Calculated properties

PtNO$_{2}$F$_{6}$ (space group #65), external pressure of 3 GPa / DFT (r2SCAN) / net spin moment: 0.10 μB per atom
AlGa$_{2}$InN$_{2}$As$_{2}$ (space group #6) / r²SCAN+SOC / heat of formation: -0.27 eV per atom
Cd$_{2}$Mg$_{2}$Cs$_{4}$As$_{3}$P (space group #42) / DFT-PBEsol / hole eff. mass (directional harmonic avg.): 0.509 m_0 / excess enthalpy over a mechanical mixture of P$\bar{4}$m2 Cs$_{2}$MgCdP$_{2}$ and P$\bar{4}$m2 Cs$_{2}$MgCdAs$_{2}$: 1.600 meV per atom
Al$_{2}$MgS$_{4}$ (space group #166) / r²SCAN+D3(BJ) / atomic volume: 20.4 A^3/atom; vs measured: Al2MgS4 (Pnma): volume = 19.10 Å³/atom (diffraction)
RhLaGe$_{3}$ (space group #107) / DFT (r2SCAN) / heat of formation: -0.80 eV per atom
SnSe$_{2}$ (space group #60) / DFT (LDA) / lowest zone-centre optic mode frequency (negative when imaginary): -34.80 cm⁻¹
BiSeBr (space group #11) / r²SCAN+D3(BJ) / lowest zone-centre optic mode frequency (negative when imaginary): 37.37 cm⁻¹
27R-SiC (space group R3m), +0.8% biaxial strain in the (0001) plane / DFT (r2SCAN) / atomic volume: 10.5 A^3/atom; vs measured: unstrained SiC (27-layer polytype, R3m): volume = 10.34 Å³/atom (diffraction)
Zn$_{2}$Pd$_{3}$Hf (space group #123) / optB86b-vdW+SOC / calculated VBM–CBM gap: 0.00 eV
SrCa3Ga2 (space group P4mm) / DFT-PBEsol / heat of formation: -0.31 eV per atom
Pd$_{6}$Te$_{3}$Se (space group #146) / DFT (r2SCAN) / atomic volume: 20.9 A^3/atom
Hg$_{3}$Sb$_{2}$AsP$_{3}$ (space group #8) / rVV10 / heat of formation: 0.09 eV per atom
AlGaCu (space group #107) / hybrid DFT (HSE06) (remark: doubtful: it includes the strain energy of another functional's geometry) / heat of formation: -0.02 eV per atom
ZrAu2Al (space group Fm-3m) / DFT-PBEsol / bulk modulus: 153 GPa
L10 FePt (space group P4/mmm) / MS-PBEl / DOS near E$_{F}$ (about ±0.2 eV): 0.608 states/eV per atom / avg. Fermi velocity v$_{F}$: 5.421 10⁵ m/s / spin polarization ratio near the Fermi energy: -44.96 % / max. atomic spin moment m$_{s}$: 3.131 Bohr magnetons; vs measured: ordered moment = 2.8 μB (for Fe, by neutron diffraction, on a bulk sample)
MnC₂N₂S₂ (space group P1̄) / LDA+U / net spin moment: 0.00 μB per atom